Computed values

Compound	Symmetry	System	lab value	Method	Cell volume per atom [Å³ per atom]
In1 Sb1 Se2	P4/mmm	-	-	DFT (PBEsol)	25.3
Ag2 Cd1 Zn1	I4̄m2	-	-	DFT (PBEsol)	16.7
Al1 In1 S2	I4/mcm	-	-	r2SCAN meta-GGA	22.8
Cl6 Cs2 Ga1 Na1	Fm3̄m	-	-	rVV10	27.5
Cl2 H1 La1	P6₃/mmc	-	-	r2SCAN+D3(BJ)	22.7
Al2 In1 P3	P3m1	-	-	r2SCAN meta-GGA	22.1
Au1 B4 Ba2 Rh1 Ru2	C222	-	-	vdW-DF3-opt2	17.7
Al1 Ge1 La2	Amm2	-	-	r2SCAN meta-GGA	28.1
Ca1 H6 Mg2	P4/mmm	+0.8% biaxial strain in the (110) plane	-	r2SCAN+D3(BJ)-ATM	11.7
Ga1 Li3	Fm3̄m	-	-	PET-OMat-S (machine-learned potential)	16.0
Nb1 Si1 Ta1	Fmmm	-	-	DFT-LDA	15.6
YLu3Sb2Te2	Cm	-	-	HISS	28.2
Ba1 La1 O1	P4/nmm	-	-	HSE06 hybrid DFT	40.3
Al2 Ga1 N3	P3̄m1	at 8 GPa	-	SevenNet-0 (machine-learned potential)	8.4
K2 Li2 S1 Se1	Imma	-	-	DFT-LDA	21.2
O6 Pb1 Sc2 Zr1	R3	-	-	SevenNet-0 (machine-learned potential)	13.4
Li1 Na1 Rb2 Se2	P4̄m2	-	-	DFT-LDA	26.7
Al1 As4 In4 Sb1	R3m	-	-	DFT (PBEsol)	28.3
Ba1 O4 Sr3	Pm3̄m	+2% biaxial strain in the (001) plane	-	HSE06 hybrid DFT	18.7
HgZn3Te4	R3m	-	-	r2SCAN meta-GGA	30.2
Al2 As5 Ga2 In1	Imm2	-	-	PET-OMAD-S (machine-learned potential)	23.8
Ca1 La1 Ru2 Sn2	P4mm	+3% biaxial strain in the (001) plane	-	HSE12s	25.4
ScNi2P2	P-3m1	-	-	PET-OMAD-S (machine-learned potential)	14.1
In2 O7 Si2	C2/m	-0.8% uniaxial strain along [010]	unstrained In2 O7 Si2 (C2/m): volume 11.89 Å³/atom (300 K, diffraction)	PET-OMAD-S (machine-learned potential)	12.0